crystal  symmetry  system  method  remark  result  measured
Zn3SeTe2  C222  -  MACE-MPA-0 (machine-learned potential)  -  VRH shear modulus G 21.69 GPa; Hill-averaged Young's modulus 56.58 GPa; Γ-point frequency of the computational cell's topmost phonon branch 194.4 cm⁻¹; energy difference ΔE with respect to the I-4m2 ordered configuration -4.008 meV/atom  -
TaB2  P63/mmc  in the unit cell of WB2  LDA  -  computed energy gap 0.00 eV  unstrained TaB2 (P6/mmm): band gap 0 eV (metallic, no gap)
Mn2Re2O7  Fd-3m  -  PET-OMat-S (machine-learned potential)  without LO-TO splitting  highest Γ-point phonon frequency 705 cm⁻¹  -
GeBiSbTe4  -  sheet  GGA-PBEsol  doubtful  E_vac − E_CBM 4.78 eV  -
VS2  Imma  -  r²SCAN  -  computed energy gap 0.00 eV  -
Ga3AlAs3Sb  P3m1  -  SCAN  -  ΔEf -0.31 eV/atom  -
MnGa2Al  Fm-3m  -  rSCAN  not the ground state  average DOS within approximately ±0.2 eV of the Fermi level 0.415 states/eV per atom; mean Fermi speed 8.506 10⁵ m/s; spin polarisation near the Fermi level -38.70 %; largest single-site spin moment (m_max) 3.957 μ_B  -
CdZn7O8  Amm2  -  GGA-PBEsol  -  volumetric mass density 5.928 g cm⁻³; mean nearest-neighbour (NN) spacing 1.979 angstrom; lattice parameter a 3.249 angstrom; cell parameter along the b axis 13.05 angstrom; unit-cell edge length c 9.227 angstrom; mean distance d_avg of the 4 nearest atoms from the Cd site 2.166 angstrom  -
PbCuTe2  P4/mmm  -  LDA  -  ΔEf 0.16 eV/atom  -
Sc2CS  P3m1  -  GGA-PBE  -  ΔEf -0.93 eV/atom  -
Ga2BP3  Imm2  +3% biaxial strain in the (001) plane  r2SCAN+D4  -  lowest optical phonon frequency at Γ (imaginary shown as negative) 115.8 cm⁻¹; average high-frequency dielectric constant 9.843; n∞ (orientational average) 3.137  -
KNaFeF5  C2/m  -  PBE+U  -  lattice parameter a 12.73 angstrom; cell parameter along the b axis 5.651 angstrom; unit-cell edge length c 7.338 angstrom; angle between the a and c axes of the conventional cell 116.3 °  -
ZrCoAs  F-43m  -  GGA-PBE  -  lowest optical phonon frequency at Γ (imaginary shown as negative) 211.9 cm⁻¹; average high-frequency dielectric constant 18.40; n∞ (orientational average) 4.290; ne − no 0.000  -
YTaO4  P-4m2  -  GGA-PBEsol  -  volumetric mass density 8.225 g cm⁻³; mean nearest-neighbour (NN) spacing 2.094 angstrom; lattice parameter a 3.553 angstrom; unit-cell edge length c 5.340 angstrom; mean distance d_avg of the 4 nearest atoms from the Y site 2.170 angstrom  YTaO4 (phase not stated): density 7.5 g/cm³ (Nb-activated phosphor)
wurtzite HgTe  -  (11-20)-plane biaxial strain: +1.5%  PET-MAD-S 1.6+D3(BJ) (machine-learned potential)  -  E_strain 3.131 meV/atom; direction-averaged in-plane stress σip (positive for tension) 0.897 GPa  -
MnCo2  P-3m1  +1% uniaxial strain along [1-100]  MEAM (force field)  -  atomic volume 11.4 Å3/atom  -
ZrTiO4  Pmn21  uniaxial strain ε = +1% along [100]  PET-MAD-S 1.6 (machine-learned potential)  -  atomic volume 19.0 Å3/atom  -
Mn2GaAl2Pb  P4mm  -  PET-OMat-S (machine-learned potential)  -  elastic modulus C44 33.01 GPa  -
rutile GeO2  P42/mnm  uniaxial strain ε = -2% along [100]  GGA-PBEsol  -  E_strain 2.280 meV/atom; uniaxial stress (tension positive) -3.602 GPa  -
WS3  P4/ncc  pressure: 1.5 GPa  GGA-PBEsol  -  computed minimum vertical band gap 0.753 eV  -
rock salt LiCl  -  (001)-plane biaxial strain: +2%  r²SCAN  -  E_strain 2.551 meV/atom; direction-averaged in-plane stress σip (positive for tension) 1.164 GPa  -
PbBi2Te4  -  sheet  WC  -  computed minimum vertical band gap 1.215 eV  -
TaW3C2  P63/mmc  pressure: 8 GPa  GGA-PBE  -  average DOS within approximately ±0.4 eV of the Fermi level 0.641 states/eV per atom  -
Ni2InSb  Pmn21  uniaxial strain ε = -3% along [001]  LDA  -  average DOS within approximately ±0.2 eV of the Fermi level 0.419 states/eV per atom; E_strain 2.287 meV/atom; uniaxial stress (tension positive) -1.233 GPa  -
Cu3Au-type NaPb3  -  -  vdW-DF-cx  -  average DOS within approximately ±0.2 eV of the Fermi level 0.514 states/eV per atom  -
Ba2CoWS6  Fm-3m  pressure: 8 GPa  AM05  -  largest single-site spin moment (m_max) 0.625 μ_B  -
LaCuNCl  R3m  -  PET-MAD-S 1.6 (machine-learned potential)  -  VRH shear modulus G 11.47 GPa; Hill-averaged Young's modulus 32.44 GPa; elastic modulus C11 84.42 GPa; elastic modulus C12 48.55 GPa; elastic modulus C13 44.06 GPa; elastic modulus C33 135.2 GPa  -
CuGaW2O8  P2  -  GGA-PBEsol  -  shortest Cu–neighbor distance in the first coordination shell 2.045 angstrom; longest Cu–X distance (X = first-shell neighbor) 2.182 angstrom  -
YVN2Br2  R3m  -  PET-OMAD-S+D3(BJ) (machine-learned potential)  -  lowest optical phonon frequency at Γ (imaginary shown as negative) 79.15 cm⁻¹  -
NbNi9Ga2  P4/mmm  +1% biaxial strain in the (001) plane  PET-OMat-S (machine-learned potential)  -  atomic volume 11.8 Å3/atom  -
ZrNiSn half-Heusler  -  (001)-plane biaxial strain: +1%  GGA-PBEsol  -  computed energy gap 0.43 eV  unstrained ZrNiSn (half-Heusler, F-43m): band gap 0.45 eV (single crystal, optical reflectivity with Kramers-Kronig analysis)
Sr2BiTaO6  Pmm2  -  r2SCAN+rVV10  -  electron band mass 2.81 m₀  -